Computed values

Compound & Symmetry & Case & expt. & Method & Mean atomic volume [A^3/atom] \\
\hline
triclinic C17H13F3O5S & P-1, triclinic & at 1 GPa & C17H13F3O5S (P-1) at ambient pressure: volume 10.85 Å³/atom (273 K, diffraction) & HSE06+D3(BJ) & 9.5 \\
rhombohedral Al2Ga3In2As7 & R3m, rhombohedral & - & - & r²SCAN & 24.4 \\